compound, symmetry, theory, average volume per atom [Å³/atom], experiment
Au, Im-3m, HSE06, 17.7, Au (Fm-3m): volume 16.96 Å³/atom (diffraction)
Re3S5Se, P3m1, r²SCAN+D3(BJ), 18.5, -